{"compound": "Sb2PClI2", "space_group": "Pmc21", "system": "on the lattice of Sb2AsClI2", "method": "DFT-LDA", "average electron effective mass [m_0]": 0.45}
{"compound": "V2O5", "space_group": "Pmmn", "system": "+2% uniaxial strain along [100], other dimensions held", "method": "DFT-LDA", "directionally averaged hole effective mass (harmonic mean) [m_0]": 1.804, "ΔE vs. the undeformed cell [meV atom⁻¹]": 4.203, "uniaxial normal stress (compression negative) [GPa]": 6.000}
{"compound": "NaLaTi2O6", "space_group": "P4/mmm", "method": "SevenNet-0 (machine-learned potential)", "elastic modulus C44 [GPa]": 72.64, "ν_VRH": 0.292, "v_L (polycrystal) [km/s]": 7.615, "isotropic aggregate V_S [km/s]": 4.126, "θ_D from elastic constants [K]": 599.2}
{"compound": "HfNbVMoO8", "space_group": "Pmmm", "method": "GGA-PBEsol", "calculated band gap [eV]": 0.00}
{"compound": "ordered Al0.25Ga0.75P", "space_group": "P-43m", "system": "(001) biaxial strain, ε = +1.5%", "method": "PBE+D3(BJ)", "cell volume per atom [Å3/atom]": 20.9}
{"compound": "ordered InGa0.5Al0.5O3", "space_group": "Cm", "system": "under uniaxial strain of +2.25% in the [010] direction, other dimensions fixed", "method": "MACE-MPA-0 (machine-learned potential)", "ΔE vs. the undeformed cell [meV atom⁻¹]": 4.110, "uniaxial normal stress (compression negative) [GPa]": 4.663}
{"compound": "Li2NbSbO6", "space_group": "R3", "system": "with the lattice vectors of Li2NbBiO6", "method": "PBE0@PBE", "calculated band gap [eV]": 5.17}
{"compound": "ordered PbZr0.5Ti0.5O3", "space_group": "Pmm2", "method": "vdW-DF", "E_f [eV atom⁻¹]": -2.64}
{"compound": "ordered MoSe0.5Te1.5", "space_group": "Imm2", "method": "GGA-PBE", "remark": "doubtful", "directionally averaged hole effective mass (harmonic mean) [m_0]": 1.324}
{"compound": "InHgO", "space_group": "Cmme", "system": "at 9 GPa", "method": "GGA-PBEsol", "D(E) averaged from about 0.2 eV below to about 0.2 eV above E_F [states/eV per atom]": 0.350}
{"compound": "MnS", "space_group": "R-3m", "method": "DFT-LDA", "net spin moment [μB per atom]": 0.00}
{"compound": "TiSnS3Se", "space_group": "P3m1", "method": "PET-OMat-S+D3(BJ) (machine-learned potential)", "elastic modulus C44 [GPa]": 12.22}
{"compound": "CaB6", "space_group": "Pm-3m", "method": "PET-OMAD-S (machine-learned potential)", "cell volume per atom [Å3/atom]": 10.1, "observed": "volume = 10.17 Å³/atom (diffraction)"}
{"compound": "ZrVP", "space_group": "Pnma", "system": "ε_biax = -1.5% in the (100) plane, all other strains zero", "method": "GGA-PBE", "D(E) averaged from about 0.4 eV below to about 0.4 eV above E_F [states/eV per atom]": 0.491}
{"compound": "ScTi3N4", "space_group": "Pm-3m", "method": "GGA-PBEsol", "ρ [g cm⁻³]": 5.226, "average nearest-neighbour interatomic distance [Å]": 2.134, "a [Å]": 4.268, "⟨d⟩ from the Ti site to its 6 NNs [Å]": 2.134}
{"compound": "Pb3HfTi2O9", "space_group": "P4mm", "method": "PBEsol+U", "average electron effective mass [m_0]": 0.33}